## Bi3S3O2 (I4/mmm, #139)
r²SCAN+D3(BJ) results
calculated band gap: 0.55 eV

## Pb3SnS4 (C2/m, #12), (001)-plane biaxial strain: -0.75%
r²SCAN+SOC results
calculated band gap: 0.00 eV

## Ba4ZnCd (Cmmm, #65), (001)-plane biaxial strain: -4.5%
HSE results
calculated band gap: 0.00 eV

## Sc2Cu2GeSn (P3m1, #156)
r²SCAN results
calculated band gap: 0.00 eV

## CsHS (P21/m, #11), (010)-plane biaxial strain: -1%
HSE results
calculated band gap: 4.28 eV

## CdSiAs2 (I-42d, #122), fixed ZnSiAs2 cell
r²SCAN results
calculated band gap: 1.57 eV
experiment: unstrained CdSiAs2 (chalcopyrite, I-42d): band gap = 1.55 eV (298 K, direct)

## Cs2K2Cd4AsP3 (Cm), at 1 GPa
LDA results
remark: doubtful: the gap is so narrow that the bands may be crossed or inverted
calculated band gap: 0.06 eV

## NiPt (C2/m, #12)
HSE results
calculated band gap: 0.00 eV
experiment: Pt0.5Ni0.5 (alloy, disordered fcc, Fm-3m): band gap = 0 eV (a metal, no gap)

## MgZnSe2 (R-3m, #166), (0001)-plane biaxial strain: -2%
TASK results
calculated band gap: 1.72 eV

## MgAu2O4 (I41/a, #88)
HSE results
calculated band gap: 2.95 eV

## delafossite CuGaO2, (10-10)-plane biaxial strain: +0.5%
evGW0@PBEsol results
calculated band gap: 2.29 eV
experiment: unstrained CuGaO2 (R-3m): band gap = 2.55 eV (powder, optical absorption)

## Ti2VMo9 (Immm, #71)
HSE results
calculated band gap: 0.00 eV

## scheelite-type BaWO4 (I41/a), +1% biaxial strain in the (001) plane
HSE results
calculated band gap: 6.32 eV

## Ca3Sc2O6 (I4/mmm, #139), fixed Ca3Al2O6 cell
HSE results
calculated band gap: 4.58 eV

## Sc4Se3S (Pm-3m, #221)
PBEsol+SOC results
calculated band gap: 0.00 eV

## LuRhPtAu (Pmmm, #47)
HSE results
calculated band gap: 0.00 eV

## V3Al (P4/mmm, #123)
HSE results
calculated band gap: 0.00 eV
experiment: V3Al (A15, Pm-3n): band gap = 0 eV (a metal, no gap)

## Pd2HgCu3 (P4/mmm, #123)
HSE results
calculated band gap: 0.00 eV

## AgHfZn4 (P6/mmm, #191), fixed MgHfZn4 cell
HSE results
calculated band gap: 0.00 eV

## CsNa2CuO2 (I4/mmm, #139)
TASK results
calculated band gap: 2.99 eV

## rocksalt ZnO (Fm-3m, #225), (110)-plane biaxial strain: +1.5%
HSE results
calculated band gap: 2.35 eV
experiment: unstrained ZnO (wurtzite, P63mc): band gap = 3.37 eV

## Pt3Pd (Pm-3m), on the lattice of Pt3Ag
GGA-PBEsol results
calculated band gap: 0.00 eV

## BaZn2Al (R-3m, #166)
HSE results
calculated band gap: 0.00 eV

## Sc2InAl3Sb6 (Pm, #6)
LDA results
calculated band gap: 0.00 eV